Calculated properties

According to PBE, NaInTe$_{2}$ (space group I4/mcm) has a density ρ of 5.06 g/cc and an E$_{coh}$ of 2.64 eV per atom.

At the r2SCAN+rVV10 level, CsYbBr$_{3}$ (space group Pm$\bar{3}$m) shows a formation energy from the elements of -2.2 eV per atom.

According to r²SCAN, EuRuGa2 (space group Cmcm) has a formation energy from the elements of -0.4 eV per atom.

At the PBEsol+DMFT at 600 K, paramagnetic level, MnZrBr6 (space group P-31c) shows a maximum DMFT instantaneous local moment √⟨m_z²⟩ of 4.86 μ_B, a max. long-lived local moment m$_{z}$ (DMFT, PM phase) of 4.8 μ_B and a paramagnetic DFT+DMFT gap of 2.3 eV.

At the HSE06 level, SrAgP (space group P-6m2) shows an atomic volume of 24 Å³/atom. As measured, SrAgP (P63/mmc) has a volume of 23.09 Å³/atom (diffraction).

According to derived from G0W0 from HSE06, RbTlTeBr$_{6}$ (space group F$\bar{4}$3m) (start: HSE06) has a band gap increase from HSE06 to G0W0 of 0.87 eV.

According to r²SCAN, Sr4HgSn2 (space group R-3m) has a density ρ of 5.05 g/cc, a ΔE vs. competing phases of 6 meV per atom and an E$_{coh}$ of 2.76 eV per atom.

At the PBE level, hexagonal TmNi2Al3 (space group P6/mmm) shows an incompressibility of 117 GPa.